Q: What does r2SCAN give for ScGe₃N₅ (Pbca, orthorhombic)?
A: The density ρ is 4.88 g/cm3, the signed distance to the hull of all other phases (positive above) is 45 meV atom⁻¹ and the cohesive energy E_c is 4.97 eV per atom.

Q: What does r2SCAN give for CaSc2Si2 (Pnma)?
A: The density ρ is 2.70 g/cm3, the signed distance to the hull of all other phases (positive above) is 195 meV atom⁻¹, the cohesive energy E_c is 4.45 eV per atom and the electronic DOS g(E_F) is 0.34 per eV per atom.

Q: What does r2SCAN+rVV10 give for ScSiBi₄ (C2/m, monoclinic)?
A: The formation energy from the elements is -0.23 eV per atom.

Q: What does r2SCAN give for wurtzite-derived beryllium silicon nitride?
A: The volume is 8.3 Å3/atom.
Measurements on it find a volume of 8.36 Å³/atom (diffraction).

Task: estimate the r2SCAN+rVV10 result for LaVP₂ (Cmm2, orthorhombic).
Answer: density ρ 5.05 g/cm3, signed distance to the hull of all other phases (positive above) 71 meV atom⁻¹, cohesive energy E_c 5.37 eV per atom and electronic DOS g(E_F) 0.16 per eV per atom

Task: estimate the derived from r2SCAN and from AFQMC on cohesion (with the RPA's size correction) result for AlBO3 (C2/c).
Answer: AFQMC cohesive energy density 0.814 eV/Å³

Q: What does GW (G0W0@r2SCAN) give for Cs₁₀Rb₂TiPb₅Sn₃S₄ (P1, triclinic) (start: r²SCAN)?
A: The calculated electronic band gap is 1.73 eV.

Q: What does HSE06 give for K₂CuO₂ (Immm, orthorhombic)?
A: The maximum magnetic moment on an individual atom is 0.66 μB, the saturation magnetic polarisation J_s is 0.00 T and the magnetic energy difference ΔE = E_other − E_FM (lowest-energy other order) is -3 meV per magnetic atom.

Task: estimate the r2SCAN+rVV10 result for ScAsS₃ (P-1, triclinic) (ISPIN = 1).
Answer: calculated direct gap E_g^dir 1.95 eV

Q: What does r2SCAN+rVV10 give for TiPt₃Sb₅ (C2/m, monoclinic)?
A: The net magnetic moment μ is 0.00 Bohr magnetons per atom.

Q: What does r2SCAN+U give for FeSc₂Al₂O₆N (P6₃mc, hexagonal)?
A: The density ρ is 4.03 g/cm3 and the signed distance to the hull of all other phases (positive above) is 68 meV atom⁻¹.

Q: What does r2SCAN+rVV10 give for the (10-11) surface of Ca₃Pm₃Tl₂ON (R3m, rhombohedral)?
A: The γ_surf is 1.25 J/m2.

Task: estimate the r2SCAN result for NaCoH₄ (Cmcm, orthorhombic).
Answer: net magnetic moment μ 0.00 Bohr magnetons per atom

Q: What does PBEsol+DMFT at 600 K with a fixed double counting give for MgNi2Pd5 (P4/mmm) (double counting: fixed, bands: pbesol, kelvin: 600)?
A: The share of the density of states projected onto magnetic ions at the poorer gap edge in dynamical mean-field theory (0 if there is no gap or a wide band sets it) is 0.00 %.

Task: estimate the r2SCAN result for GaTiN (P4/mmm, tetragonal).
Answer: volume 13.4 Å3/atom

Task: estimate the r2SCAN+rVV10 result for LiScCrAs2 (Pnma).
Answer: volume 18.2 Å3/atom